DFT results

PBE+U run on FeKO4V in Cmcm finished: largest spin moment on one atom = 3.730 μB
r2SCAN meta-GGA run on AuF6V in P42/mcm finished: largest spin moment on one atom = 0.000 μB
r2SCAN meta-GGA run on FeGaO3 in R32 finished: largest spin moment on one atom = 3.794 μB; vs experiment: FeGaO3 (Pc2_1n, Pna21): ordered moment 4.5 μB (for Fe, Fe2 site)
revPBE run on Bi2FeGaO6 in R3 finished: largest spin moment on one atom = 3.923 μB
r2SCAN meta-GGA run on orthorhombic CuLiO4V finished: largest spin moment on one atom = 0.650 μB; vs experiment: ordered moment 0.31 μB (orthorhombically distorted inverse spinel, single crystal, for Cu, elastic neutron diffraction)
r2SCAN meta-GGA run on KNiInF6 in Imma finished: largest spin moment on one atom = 1.760 μB
PBE+U run on FeGd3O6 in Cmc21 finished: largest spin moment on one atom = 6.850 μB
PBEsol+U run on Mn2CO in P-6m2 finished: largest spin moment on one atom = 4.206 μB
DFT (PBE) run on HgMnTe2 in P-4m2, +0.75% equibiaxial strain in (001) finished: largest spin moment on one atom = 4.101 μB, energy relative to the unstrained cell = 0.385 meV/atom, mean in-plane stress, positive in tension = 0.263 GPa
r2SCAN meta-GGA run on hübnerite (MnO4W) finished: largest spin moment on one atom = 4.510 μB; vs experiment: ordered moment 4.5 μB (wolframite, monoclinic P2/c, for Mn, 9 K, neutron diffraction)
DFT (PBEsol) run on EuTiO3 in Pm-3m, at 6 GPa finished: largest spin moment on one atom = 6.487 μB
PBE+U run on CsF6FeMn in Imma finished: largest spin moment on one atom = 4.650 μB
DFT (PBEsol) run on FOV in R-3 finished: largest spin moment on one atom = 1.832 μB
DFT (PBEsol) run on MgNiCl4, sheet finished: largest spin moment on one atom = 1.426 μB
LDA+U run on Ba2Mn2OSe2F2 in I4/mmm, spins ferromagnetic finished: largest spin moment on one atom = 4.503 μB
r2SCAN meta-GGA run on CrN in I4/mmm, +1.2% equibiaxial strain in (001) finished: largest spin moment on one atom = 2.535 μB; vs experiment: unstrained CrN (phase not stated): ordered moment 2.4 μB (for Cr, 77 K)
DFT (PBE) run on CrSi in F-43m finished: largest spin moment on one atom = 2.132 μB, energy relative to the P213 structure = 1316 meV/atom
PBE+U run on Ag2MnNiO4 in C2/c finished: largest spin moment on one atom = 3.910 μB
r2SCAN meta-GGA run on KMn2F6 in Imma finished: largest spin moment on one atom = 4.470 μB
DFT (PBE) run on Se2V, 2D form finished: largest spin moment on one atom = 0.999 μB
PBE+U run on CoCr2O5 in P21 finished: largest spin moment on one atom = 2.950 μB
DFT (PBE) run on C2Fe3Ge in P63/mmc finished: largest spin moment on one atom = 1.570 μB
HSE06 hybrid DFT run on BiFe2O6Ti in R3, at a pressure of 1.5 GPa (remark: not the ground state) finished: largest spin moment on one atom = 3.963 μB
AM05 run on CrCuO2 in C2/m finished: largest spin moment on one atom = 2.658 μB; vs experiment: CrCuO2 (R-3m): ordered moment 2.8 μB (for Cr, give or take 0.2, the largest moment of an elliptical helix, at 5 K, by neutron diffraction, on a single crystal)